Simulation summary

| Formula | Space group | System | Method | Remark | Result | lab value |
|---|---|---|---|---|---|---|
| ullmannite nickel antimony sulfide(001) surface | - | film thickness 8.8 Å | GGA-PBEsol | - | electronic DOS in a window of about ±0.2 eV centered on the Fermi energy 0.444 states/eV per atom | - |
| 3R-niobium disulphide | - | two-dimensional crystal, thickness of 3 layers | optB88-vdW | - | electronic DOS in a window of about ±0.2 eV centered on the Fermi energy 0.899 states/eV per atom | - |
| tetragonal Ba-122(101) surface | - | film thickness 7.6 Å | GGA-PBE | doubtful | electronic DOS in a window of about ±0.2 eV centered on the Fermi energy 1.035 states/eV per atom | - |
| nickel monosilicide (NiSi) | - | (001)-oriented slab, ~9 Å thick | GGA-PBEsol | - | electronic DOS in a window of about ±0.2 eV centered on the Fermi energy 0.311 states/eV per atom | - |
| Fe | - | (001) film, about 13 Å thick, with Ta for the outermost Fe | MS2 | - | electronic DOS in a window of about ±0.2 eV centered on the Fermi energy 0.890 states/eV per atom; electron spin polarization in an energy window around E$_{F}$ 13.05 %; max. atomic spin moment m$_{s}$ 2.494 μ_B | - |
| NiFe | R-3m | - | DFT-LDA | - | electronic DOS in a window of about ±0.2 eV centered on the Fermi energy 0.947 states/eV per atom; average Fermi velocity 3.420 10⁵ m/s; electron spin polarization in an energy window around E$_{F}$ -39.69 %; max. atomic spin moment m$_{s}$ 2.402 μ_B | NiFe (alloy, Fm-3m): ordered moment 2.6 μB (for Fe, neutron diffuse scattering) |
| AgTe$_{2}$Se(100) surface | I4/mmm | film thickness 8.8 Å | GGA-PBE | - | electronic DOS in a window of about ±0.2 eV centered on the Fermi energy 0.513 states/eV per atom | - |
| NiCuAl(100) surface | Imm2 | film thickness 9.7 Å | GGA-PBEsol | - | electronic DOS in a window of about ±0.2 eV centered on the Fermi energy 0.506 states/eV per atom | - |